compound & space group & system & functional & atomic volume [Å3/atom] & measured \\
\hline
AlSb & F-43m & -1.5% uniaxial strain along [110] & revPBE+D3 & 29.5 & unstrained AlSb (F-43m): volume 28.86 Å³/atom (diffraction) \\
LaZn5 & P6/mmm & - & PET-OMAD-S (machine-learned potential) & 17.3 & volume 18.36 Å³/atom (296 K, diffraction) \\
perovskite AlCTi₃ & - & - & PET-OMat-S (machine-learned potential) & 14.6 & - \\
AgNiAl3 & P3m1 & - & PET-OMat-S (machine-learned potential) & 15.7 & - \\
rock-salt strontium sulphide & No. 225 & under an applied pressure of 6 GPa & GGA-PBE & 25.2 & SrS (Fm-3m) at ambient pressure: volume 27.14 Å³/atom (diffraction) \\
Ge₃Si & No. 115 & - & GFN1-xTB (tight binding) & 23.7 & - \\
BN (boron nitride) & No. 187 & - & r2SCAN+rVV10 & 8.8 & BN (F-43m): volume 5.91 Å³/atom (diffraction) \\
beta-magnesium silicide & - & - & r2SCAN+D3(BJ) & 20.8 & volume 21.34 Å³/atom (diffraction) \\
2H-silicon carbide & No. 186 & - & GGA-PBEsol & 10.3 & volume 10.34 Å³/atom (diffraction) \\
Al₃Rh & No. 187 & - & GGA-PBEsol & 15.1 & - \\
B₆VZr₂ & No. 166 & - & PET-OMAD-S (machine-learned potential) & 9.3 & - \\
AsGa₂N & No. 115 & - & r²SCAN & 16.5 & - \\
α-zirconium & - & under biaxial strain of -1% in the (0001) plane & CHGNet 0.3.0 (machine-learned potential) & 23.2 & unstrained Zr (P63/mmc): volume 23.28 Å³/atom (diffraction) \\
NbPtRuTi & No. 99 & - & GGA-PBEsol & 15.2 & - \\
rock-salt niobium(IV) carbide & - & under biaxial strain of -0.8% in the (111) plane & AM05 & 11.0 & unstrained NbC (Fm-3m): volume 11.16 Å³/atom (diffraction) \\
MoTaTi & No. 156 & - & EAM (force field) & 17.1 & - \\
GeC (germanium carbide) & No. 166 & under biaxial strain of -2.4% in the (0001) plane & GFN1-xTB (tight binding) & 12.4 & - \\
AlNTi₂ & No. 194 & under biaxial strain of -3% in the (0001) plane & AM05 & 12.3 & - \\
NaCl-type zinc(II) selenide & - & - & r²SCAN & 18.8 & ZnSe (F-43m): volume 22.55 Å³/atom (diffraction) \\
AlBP₂ & No. 156 & -1.5% [11̄00] uniaxial strain & r²SCAN & 15.8 & - \\
AuCu3-type In₃Y & No. 221 & under biaxial strain of +1% in the (001) plane & GGA-PBEsol & 24.1 & unstrained In3Y (Pm-3m): volume 24.33 Å³/atom (diffraction) \\
Al₂InN₃ & No. 164 & - & GGA-PBE & 10.0 & - \\
ZrScCo4Si4 & Cmmm & - & DFT-LDA & 12.9 & - \\
alpha-germanium monotelluride & - & under biaxial strain of -1.2% in the (0001) plane & r²SCAN & 27.6 & unstrained GeTe (Fm-3m): volume 27.16 Å³/atom (diffraction) \\